WFe2AuN (space group P4/mmm); mBEEF (remark: not the ground state); cell volume per atom 12.4 Å³ per atom
BaMgAg₂Al (space group F222), ordered variant in F222; DFT-r2SCAN; cell volume per atom 25.1 Å³ per atom
L12 TiIr₃ (space group Pm-3m), at p = 2 GPa; WC; cell volume per atom 14.1 Å³ per atom [experiment: TiIr3 (Pm-3m) at ambient pressure: volume = 14.21 Å³/atom (diffraction)]
C2GeSi (space group R3m), -3% biaxial strain in the (0001) plane; r2SCAN+rVV10; cell volume per atom 11.3 Å³ per atom